First-principles data

magnesium zirconium tantalum nitride (Mg<sub>2</sub>ZrTaN<sub>4</sub>) in Cmmm | HSE06 | electronic density of states near the Fermi level (within about 0.4 eV): 0.094 states/eV per atom
C<sub>4</sub>H<sub>5</sub>N<sub>3</sub>Se<sub>5</sub> in P-1 | rVV10 | cell volume per atom: 15.7 Å3/atom
lanthanum nickel nitride (La<sub>3</sub>Ni<sub>2</sub>N<sub>6</sub>) in I4/mmm, at a pressure of 6 GPa | SevenNet-l3i5 (machine-learned potential) | cell volume per atom: 12.9 Å3/atom
C<sub>4</sub>H<sub>5</sub>F<sub>3</sub>O<sub>3</sub> in P-1, at a pressure of 6 GPa | HSE06+D3 | unit-cell parameter a: 5.648 Å | unit cell dimension b: 5.558 Å | c: 8.715 Å | calculated density: 2.238 g/cc | average nearest-neighbor distance ⟨d<sub>NN</sub>⟩: 1.168 Å | distance from carbon to the closest atom in its first coordination shell: 1.079 Å; vs measured: C4H5F3O3 (P-1): a = 5.863, b = 5.987, c = 9.609 Å (single crystal, 100 K, single-crystal X-ray diffraction, on the paper's own axes)
zinc vanadium oxide (ZnVO<sub>3</sub>) in C2/c, ferromagnetically ordered | SOGGA | net spin moment: 0.20 μB per atom
Ag<sub>2</sub>CuAl<sub>3</sub> intermetallic in P3m1 | PET-MAD-S 1.6 (machine-learned potential) | shear modulus (VRH average): 30.05 GPa | E<sub>VRH</sub>: 81.78 GPa | stiffness matrix element C11: 138.5 GPa | stiffness matrix element C12: 76.18 GPa | stiffness matrix element C13: 71.77 GPa | stiffness matrix element C33: 168.2 GPa
AlBaBO<sub>3</sub>F<sub>2</sub> in P6<sub>3</sub>/m, at a pressure of 12 GPa | HSE06+BSE | binding energy E<sub>b</sub> of the lowest-energy direct exciton: 1.764 eV | energy of the first bright exciton: 7.934 eV | index of refraction n at a wavelength of 589 nm accounting for electron-hole attraction: 1.757
copper molybdenum fluoride (CuMoF<sub>6</sub>) in R-3 | PBEsol | calculated E<sub>g</sub>: 0.00 eV